Computed values

## Cd$_2$Sb$_4$SiSn (#82)
SevenNet-l3i5 (machine-learned potential) results
lowest optical phonon at the zone centre (negative if imaginary): 32.51 cm⁻¹

## Cd$_4$S$_3$Se (#8)
HSE results
energy of formation: -0.78 eV per atom

## Nb3TaMo4 (P4/mmm)
HISS results
volume: 16.4 Å³ per atom

## AlAu$_2$Sc (#225)
r²SCAN results
remark: doubtful: two programs disagree under PBEsol
electron-phonon coupling constant λ: 1.440
observed: electron–phonon coupling constant 0.77 (by McMillan's formula, inverted McMillan formula from Tc and the Debye temperature)

## O$_4$SbSc (#14)
HSE results
remark: doubtful: it includes the strain energy of another functional's geometry
energy of formation: -2.42 eV per atom

## Ag$_2$GaSr (#166)
GGA-PBEsol results
density of states within about 0.2 eV of the Fermi level: 0.495 states/eV per atom
mean Fermi velocity: 6.826 10⁵ m/s

## Ag$_2$NSr$_4$ (#139)
HSE results
remark: doubtful: it includes the strain energy of another functional's geometry
energy of formation: -0.30 eV per atom

## BaCaSr$_3$Te$_5$ (#8)
MACE-MPA-0 (machine-learned potential) results
shear modulus (Hill average): 21.51 GPa
Young's modulus (Hill average): 53.29 GPa
highest zone-centre vibration of the computed cell: 149.8 cm⁻¹
energy of mixing from BaCa4Te5 and BaSr4Te5 in the C2/m structure: 4.043 meV/atom
Poisson's ratio (Hill average): 0.239
longitudinal speed of sound in a polycrystal: 3.653 km/s

## InGaZnO4 (R3m), -2% biaxial strain in the (0001) plane
r2SCAN+D3(BJ) results
calculated smallest direct gap: 1.729 eV
observed: unstrained InGaZnO4 (R-3m): band gap 3.27 eV (powder, optical gap)

## Au$_2$NiZn (#119)
r²SCAN results
resistivity times mean free path, ρλ (in the basal plane): 14.23 10⁻¹⁶ Ω m²
resistivity times mean free path, ρλ (along c): 7.136 10⁻¹⁶ Ω m²

## GeK$_3$Se$_3$ (#12), -2.4% (010) biaxial strain
GGA-PBEsol results
lowest optical phonon at the zone centre (negative if imaginary): 49.70 cm⁻¹
mean electronic relative permittivity: 4.652
long-wavelength refractive index (mean over directions): 2.157

## Ba$_4$ClHN$_2$ (#166)
GGA-PBEsol results
remark: without LO-TO splitting
top optical phonon: 724 cm⁻¹

## AcCuF6 (C2/m), at 2.5 GPa
r²SCAN results
highest zone-centre vibration of the computed cell: 593.0 cm⁻¹
largest spin moment on one atom: 1.230 μB

## AlAs$_6$In$_6$Sb (#160), at a pressure of 1 GPa
r²SCAN results
change in volume: -1.693 %

## N$_5$Ta$_2$TiV$_2$ (#156)
GGA-PBEsol results
remark: without LO-TO splitting
top optical phonon: 657 cm⁻¹

## GeHf$_4$Ni (#97)
GGA-PBEsol results
remark: doubtful: the average over energy may be far from the value at the Fermi level itself, and can even change the other way
density of states within about 0.2 eV of the Fermi level: 1.149 states/eV per atom

## Cu$_2$HgPbS$_4$ (#121), -1% (001) biaxial strain
PET-OMat-S (machine-learned potential) results
energy relative to the unstrained cell: 0.742 meV/atom
mean in-plane stress, positive in tension: -0.539 GPa

## AlCuRhTi (#216)
revTPSS results
density of states within about 0.2 eV of the Fermi level: 0.799 states/eV per atom
mean Fermi velocity: 2.865 10⁵ m/s

## Nb3VRu2 (Pm)
GGA-PBEsol results
density: 9.540 g/cm³
mean distance to the nearest neighbour: 2.686 Å
mean distance from V to its 8 nearest neighbours: 2.714 Å
mean distance from Nb to its 8 nearest neighbours: 2.724 Å

## MgBiAsO4 (Cm)
r²SCAN results
volume: 14.4 Å³ per atom

## NaBiTi$_2$O$_6$ (sodium bismuth titanate) (#12)
r²SCAN results
volume: 15.3 Å³ per atom

## FH$_2$Na$_2$Rb (#139)
GGA-PBEsol results
lowest optical phonon at the zone centre (negative if imaginary): -81.99 cm⁻¹
mean electronic relative permittivity: 2.797
long-wavelength refractive index (mean over directions): 1.672
birefringence (extraordinary less ordinary index): -0.053

## Al$_3$As$_3$GaSb (#8), -0.5% (100) biaxial strain
HSE results
calculated band gap: 1.49 eV

## HfO$_8$Sn$_3$ (#121)
r²SCAN results
mean electronic relative permittivity: 4.671
long-wavelength refractive index (mean over directions): 2.161
birefringence (extraordinary less ordinary index): -0.069

## AsBiCd$_2$KNa (#44)
PET-OMat-S (machine-learned potential) results
bulk modulus: 17 GPa

## HfNiGa (I4mm)
HSE results
volume: 15.3 Å³ per atom

## BaSi$_2$ (barium disilicide) (#191), uniaxially strained by -0.5% along [11$\bar{2}$0]
r²SCAN results
lowest optical phonon at the zone centre (negative if imaginary): -91.30 cm⁻¹

## CdIn$_2$Y (#12)
HSE results
calculated band gap: 0.00 eV

## CaO$_6$SnY$_2$ (#146)
SevenNet-0 (machine-learned potential) results
volume: 14.3 Å³ per atom

## Ag$_2$La$_2$O$_5$ (#12), -4.5% (100) biaxial strain
r2SCAN+D4 results
density of states within about 0.2 eV of the Fermi level: 0.286 states/eV per atom
energy relative to the unstrained cell: 44.98 meV/atom
mean in-plane stress, positive in tension: -11.04 GPa

## S$_2$Se$_3$Sn$_3$Te (#156), in the Pt$_3$TeS$_2$Se$_3$ lattice
r2SCAN+D3(BJ) results
mean distance to the nearest neighbour: 2.627 Å
mean distance from the Sn site to its 6 nearest neighbours: 2.638 Å

## ZrAu2Al (Fm-3m)
WC results
density of states within about 0.2 eV of the Fermi level: 0.348 states/eV per atom
mean Fermi velocity: 6.952 10⁵ m/s